Computed values

SevenNet-l3i5 (machine-learned potential) gives Pb3TiZr2O9 (space group Cmmm) (external pressure of 12 GPa) a volume per atom of 13.3 Å³ per atom.
GGA-PBEsol gives Zn6S5Se (space group P3m1) ((0001) plane strained biaxially by +1.5%) a volume per atom of 20.1 Å³ per atom.
When unstrained PbO2 (Pbcn) is measured, the volume is 13.49 Å³/atom (diffraction). GGA-PBEsol gives α-PbO2 (space group Pbcn) ((100) plane strained biaxially by -1%) a volume per atom of 13.6 Å³ per atom.
GGA-PBE gives HfZr2SnS8 (space group C2/m) ((001) plane strained biaxially by +3%) a volume per atom of 25.2 Å³ per atom.
GGA-PBE predicts that RuFeTe2Se2 (space group P2/m) (+1.5% biaxial strain in the (100) plane) (remark: doubtful) has a volume per atom of 20.6 Å³ per atom.
optB88-vdW gives W7Mo (space group C2/m) a volume per atom of 16.0 Å³ per atom.
PET-MAD-S 1.6+D3(BJ) (machine-learned potential) gives Ca4ZnO5 (space group I4/mmm) (under uniaxial strain of +1.5% in the [001] direction) a volume per atom of 13.0 Å³ per atom.
GGA-PBEsol predicts that HfZrPdAl (space group F-43m) has a volume per atom of 17.9 Å³ per atom.
SevenNet-l3i5 (machine-learned potential) predicts that Y3InN4 (space group R-3m) (under uniaxial strain of -2.4% in the [0001] direction) has a volume per atom of 14.2 Å³ per atom.
GGA-PBEsol predicts that TaSbO5 (space group Amm2) (-2.4% uniaxial strain along [010]) has a volume per atom of 13.6 Å³ per atom.
PET-MAD-S 1.6 (machine-learned potential) predicts that In2GaAlSb4 (space group R3m) (under uniaxial strain of -1% in the [11-20] direction) has a volume per atom of 31.9 Å³ per atom.
PET-OMAD-S (machine-learned potential) predicts that HfTi3O8 (space group Pm) ((001) plane strained biaxially by +2%) has a volume per atom of 17.6 Å³ per atom.